DFT results

[HSEsol+SOC] LaZn2As2, (10-11)-oriented slab, about 10 Å thick (on the ordered crystal's own axes), with Ga for the outermost Zn: work function φ = 3.6 eV
[r2SCAN] Ag12CuIn3 in No. 123, neutral In vacancy (site 1 of 2), 32-atom cell: average DOS within approximately ±0.4 eV of the Fermi level = 0.286 states/eV per atom
[PBEsol] Rb2HfF6 in No. 164, Ca substitutional on Rb, 1 in 6: substitution energy = 1.3 eV
[AM05] CaNi2Cu4 in No. 139: average DOS within approximately ±0.4 eV of the Fermi level = 0.664 states/eV per atom
[PBEsol] CoNi2Sb in No. 123: average DOS within approximately ±0.4 eV of the Fermi level = 0.898 states/eV per atom, GH = 94.64 GPa, E_Hill = 245.9 GPa, elastic stiffness c11 = 312.6 GPa, elastic stiffness c12 = 154.1 GPa, elastic stiffness c13 = 148.0 GPa
[MGGAC] AuIn2 in Fm-3m, Ru substituting for In, 12.5% Ru: average DOS within approximately ±0.4 eV of the Fermi level = 0.467 states/eV per atom, spin polarisation in the vicinity of the Fermi level = -15.89 %, maximum local spin moment = 1.978 Bohr magnetons
[r2SCAN+rVV10] Ca2MnTaO6 in No. 11, neutral Ca vacancy (site 2 of 2), 40-atom cell, from the pure elements (remark: doubtful: it includes the strain energy of another functional's geometry): energy of formation = 7.0 eV
[PBEsol] Zr4V4RuNi3 in No. 38, neutral interstitial H atom, 36-atom cell: average DOS within approximately ±0.4 eV of the Fermi level = 1.053 states/eV per atom
[SCAN+rVV10] BaPd4Ge4 in No. 87, (001) face, 4.8 Å film: average DOS within approximately ±0.2 eV of the Fermi level = 0.164 states/eV per atom
[PBEsol] Ir2Rh7 in No. 162, (11-20) face, 9.3 Å film: calculated E_gap = 0.0 eV
[r2SCAN+D4] BaN6 in No. 11, Sr substitutional on Ba, 1 in 4: calculated maximum gap around the Fermi energy = 4.292 eV, calculated energy gap between occupied and unoccupied states = 4.292 eV
[SCAN+rVV10] In7GaSe8 in No. 156, neutral native Ga interstitial, 48-atom cell, from the pure elements (remark: doubtful: it includes the strain energy of another functional's geometry): energy of formation = 1.6 eV
[PBEsol] Cu2SnS3 in No. 43, (010) face, 5.7 Å film: calculated E_gap = 0.0 eV
[r2SCAN] Mg2YAu in No. 63: volume = 23 A^3/atom
[optB88-vdW] Ga4Al4N7As in No. 8: average DOS within approximately ±0.4 eV of the Fermi level = 0.037 states/eV per atom
[r2SCAN] KMgAuSe2 in No. 13, neutral Mg-on-Au antisite defect, 30-atom cell, from the pure elements (remark: doubtful): energy of formation = -0.5 eV
[PBEsol+DMFT] A15 Nb3Ge in Pm-3n: largest lasting magnetic moment of any d shell in the paramagnetic regime = 0.158 Bohr magnetons, largest instantaneous d-shell magnetic moment = 1.727 Bohr magnetons
[PET-OMAD-S (machine-learned potential)] Ti3TaRu2 in No. 123, Zr substitutional on Ta, 1 in 4: substitution energy = 0.1 eV
[LDA] SrMgAu2Ge2 in No. 164, (11-20) face, 8.9 Å film: work function φ = 4.1 eV
[r2SCAN] Hf2N in Pnnm: average DOS within approximately ±0.4 eV of the Fermi level = 0.418 states/eV per atom
[PET-OMAD-S (machine-learned potential)] Pd4Pt4Zn3 in Cm: enthalpy of formation = -0.3 eV/atom
[PBEsol] SrBiF5 in C2/c: direction-averaged hole mass mh (harmonic mean) = 2.159 m₀
[r2SCAN+rVV10] LiO in No. 62, (001) face, 6.2 Å film: calculated E_gap = 2.2 eV [expt.: bulk LiO (P63/mmc): optical gap 3.0 eV (powder, 295 K, UV/Vis diffuse reflectance)]
[HSE06] ZnInAsSe in R3m, (11-20) surface, 16.7 Å film: calculated lowest direct bandgap = 1.536 eV